DFT results

Experiment gives Fe2N (Pbcn) an ordered moment of 0.06 μB (for Fe, average moment per Fe). Experiment gives Fe2N (ζ, Pbcn) a saturation moment per atom of 0.033 μB (0 K).
Task: estimate the r²SCAN result for trigonal diiron nitride (Fe2N) (space group P-3m1).
Answer: maximum local magnetic moment 3.00 μ_B, spontaneous magnetization 0.00 T, abs((N_↑ − N_↓)/(N_↑ + N_↓)) at EF 0.0 % and E(lowest non-FM order) − E(FM) -74 meV per magnetic atom

As measured, MnAs (Pnma) has a volume of 16.73 Å³/atom (diffraction).
Task: estimate the PBE result for α-manganese arsenide (space group P6_3/mmc).
Answer: V/N 15.9 Å³ per atom